Q: What does r²SCAN give for ZrS [P4/nmm]?
A: The formation energy is -1.7 eV/atom.

Task: estimate the HSE06 result for Rh6SnPb [C2/m] (C2/m order) (remark: doubtful: it includes the strain energy of another functional's geometry).
Answer: formation energy -0.3 eV/atom

Task: estimate the AM05 result for LuTi$_{3}$C$_{3}$ [Cc, #9] (remark: doubtful: it includes the strain energy of another functional's geometry).
Answer: formation energy -0.6 eV/atom

Task: estimate the MACE-MPA-0 (machine-learned potential) result for MoC [P6$_{3}$/mmc, #194].
Answer: formation energy 0.2 eV/atom
In experiments on MoC (phase not stated), the formation enthalpy is -8.368 kJ/mol (298 K).

Task: estimate the HSE06 result for Ca$_{3}$In$_{2}$O$_{6}$ [I4/mmm, #139].
Answer: formation energy -2.2 eV/atom

Q: What does r²SCAN give for Mg$_{2}$LaInSi [I4mm, #107]?
A: The formation energy is -0.5 eV/atom.

Q: What does MACE-MPA-0 (machine-learned potential) give for V$_{8}$Re [I4/mmm, #139]?
A: The formation energy is -0.1 eV/atom.

Q: What does SOGGA give for MgZr$_{3}$Ir$_{2}$NiZn$_{2}$ [Amm2, #38]?
A: The formation energy is -0.5 eV/atom.

Q: What does PET-OMat-S (machine-learned potential) give for Ni5In2Bi [I4/mmm]?
A: The formation energy is 0.1 eV/atom.

Q: What does r²SCAN give for D022 VPt$_{3}$ [I4/mmm, #139] (spins ferromagnetic) (remark: doubtful: it includes the strain energy of another functional's geometry)?
A: The formation energy is -0.5 eV/atom.
When VPt3 (I4/mmm) is measured, the formation enthalpy is -110 kJ/mol (direct synthesis calorimetry at 1473 K).

Task: estimate the PET-MAD-S 1.6 (machine-learned potential) result for Y$_{4}$AsN$_{2}$Se [P2/m, #10].
Answer: formation energy -1.9 eV/atom

Q: What does LDA give for InScB2N4 [P3m1]?
A: The formation energy is -0.6 eV/atom.

Q: What does MACE-MPA-0 (machine-learned potential) give for TiNbCu8 [P4/m]?
A: The formation energy is 0.0 eV/atom.

Task: estimate the r²SCAN result for Ba$_{2}$SrRuO$_{6}$ [I4/m, #87].
Answer: formation energy -2.4 eV/atom

Q: What does LDA give for Co2IrAl4 [R-3m]?
A: The formation energy is -0.6 eV/atom.

Q: What does BLYP give for Mo2GaC [R3m] (remark: doubtful: it includes the strain energy of another functional's geometry)?
A: The formation energy is -0.1 eV/atom.

Task: estimate the LDA result for Ge$_{2}$Si$_{3}$C$_{2}$ [R3m, #160] (remark: doubtful: it includes the strain energy of another functional's geometry).
Answer: formation energy 0.4 eV/atom

Q: What does r2SCAN-L give for Zn$_{3}$Al$_{3}$Si$_{2}$TaO$_{14}$ [P321, #150]?
A: The formation energy is -2.6 eV/atom.

Task: estimate the LDA result for Ba$_{2}$Ru$_{2}$O$_{7}$ [Fd$\bar{3}$m, #227] (remark: doubtful: it includes the strain energy of another functional's geometry).
Answer: formation energy -1.9 eV/atom

Q: What does LDA give for Cd$_{3}$MgS$_{3}$Te [Amm2, #38] (remark: doubtful: it includes the strain energy of another functional's geometry)?
A: The formation energy is -0.6 eV/atom.

Task: estimate the r²SCAN result for Pb4Hf3O10 [I4/mmm].
Answer: formation energy -2.6 eV/atom

Task: estimate the LAK result for Cu$_{2}$InSn [Cmmm, #65] (remark: doubtful: it includes the strain energy of another functional's geometry).
Answer: formation energy 0.3 eV/atom

Task: estimate the r²SCAN result for MgVO$_{2}$ [C2/m, #12].
Answer: formation energy -2.6 eV/atom

Task: estimate the r2SCAN+rVV10 result for MoTlOCl$_{4}$ [C2, #5].
Answer: formation energy -1.4 eV/atom

Task: estimate the LDA result for Ti$_{4}$SiC$_{2}$N$_{3}$ [R3m, #160] (remark: doubtful: it includes the strain energy of another functional's geometry).
Answer: formation energy -1.5 eV/atom

Q: What does RPA@r2SCAN give for NbB [Pnma, #62]?
A: The formation energy is -0.8 eV/atom.

Task: estimate the BEEF-vdW result for BaZn$_{2}$Si [R3m, #160].
Answer: formation energy -0.2 eV/atom

Task: estimate the HSE06 result for Hf4C3O [Cmmm] (remark: doubtful: it includes the strain energy of another functional's geometry).
Answer: formation energy -1.6 eV/atom

Q: What does LDA give for Cs$_{4}$RbKP$_{2}$ [P$\bar{6}$m2, #187]?
A: The formation energy is -0.4 eV/atom.

Q: What does PBEsol give for Mn$_{5}$Ge [P$\bar{6}$2m, #189]?
A: The formation energy is -0.1 eV/atom.

Task: estimate the PET-OMat-S (machine-learned potential) result for Ta$_{5}$Al$_{2}$C$_{3}$ [R$\bar{3}$m, #166].
Answer: formation energy -0.6 eV/atom

Task: estimate the r²SCAN result for Cs$_{2}$CuAuI$_{6}$ [I4/mmm, #139].
Answer: formation energy -1.0 eV/atom